NbTaAg2O6 (R-3), -1% axial strain in the [0001] direction; DFT-PBEsol; mean strain normal to the load axis 0.374 %
AlGaTi6C2 (P4/mmm), constrained to the Sc6GaAlC2 lattice; DFT (r2SCAN); D(E) averaged from about 0.2 eV below to about 0.2 eV above EF 0.793 states/eV per atom
Mo3WTa2C6 (Cm), +4.5% axial strain in the [001] direction; DFT-PBE; average volume per atom 11.0 Å³ per atom
spinel Al2CdS4 (Fd-3m); DFT-PBE; calculated band gap 2.46 eV [experiment: Al2CdS4 (I-4): optical gap 3.94 eV (assuming a direct transition, at 85 K, from optical transmittance and reflectance, on a single crystal)]
Ta2O5 (Cmmm); PET-MAD-S 1.6 (machine-learned potential) (remark: without LO-TO splitting); highest-frequency Γ mode without LO–TO splitting 821 cm⁻¹
NiCo4Si10 (R-3m); MACE-MPA-0 (machine-learned potential); lowest zone-center optical phonon frequency (negative if imaginary) 69.14 cm⁻¹
In2Sc2YN5 (R3m); DFT (LDA); hole eff. mass (directional harmonic avg.) 0.409 m₀
wurtzite InN, -1.5% (0001) biaxial strain; DFT-PBE; E_strain 5.765 meV per atom; mean biaxial stress (tension positive) -3.759 GPa